IrK2O4 (C2/m)
functional: SevenNet-0 (machine-learned potential)
V/N: 15.3 Å3/atom

In2Ba3Ge4 (C2/m)
functional: PBEsol
heat of formation: -0.54 eV/atom

Co4Rh2Ir (C2/m), (100) slab, 4.2 Å film
functional: HSE12s
magnetic moment: 1.63 μB per atom

Ga6Fe6Hf (Immm), Hf_Ga^0 defect (site 1 of 3), 26-atom cell
functional: r2SCAN
average outward breathing displacement of the defect's nearest neighbours: 0.020 angstrom
maximum host-atom displacement: 0.377 angstrom

NaO (Cmce)
functional: r2SCAN
computed maximum bandgap in the neighbourhood of the Fermi energy: 3.130 eV
computed energy gap between occupied and unoccupied states: 3.130 eV

BiTa3K4O12 (Im-3m)
functional: OFR2
computed VBM–CBM gap: 0.81 eV

Pb2ScLiO6 (R3), In_Pb defect (site 1 of 2), 25% In
functional: r2SCAN
net spin magnetisation per cell: 1 μB
max. atomic spin moment ms: 0.286 μB

MoSeTe (Imm2), sheet, 1 layer
functional: rVV10
E_vac − E_CBM: 4.04 eV

Hf4C2AsTe (P-6m2), (11-20) slab, 5.1 Å film
functional: HSE06
computed VBM–CBM gap: 0.00 eV

Ru2Ti3 (P4/mmm)
functional: HSE06
remark: doubtful: it includes the strain energy of another functional's geometry
heat of formation: -0.79 eV/atom

Ir3Sc2Y (P4/mmm), (110) slab, 9.2 Å film
functional: LDA
remark: doubtful
DOS within ~0.2 eV of EF: 0.647 states/eV per atom

GaAl7N4P4 (Cm), neutral P vacancy (site 4 of 4), 48-atom cell
functional: TM
net spin magnetisation per cell: 1.065 μB
max. atomic spin moment ms: 0.115 μB

C54 TiSi2, Mg_Ti defect, 1 in 12
functional: PBEsol+DMFT
maximum dynamically screened moment of a d shell in the paramagnetic state: 0.123 μB
maximum equal-time d-shell moment: 1.643 μB

double perovskite CoCa2TeO6
functional: r2SCAN
max. atomic spin moment ms: 2.636 μB
measured: ordered moment = 2.37 μB (for Co, at 2.2 K, by neutron diffraction, on a powder)

AcOBr (P4/nmm), (100) slab, 8.5 Å film
functional: HSE12
computed VBM–CBM gap: 5.21 eV

CuAgSc4 (P4/mmm), (110) slab, 6.9 Å film
functional: PBEsol
surface energy γ: 1.21 J m⁻²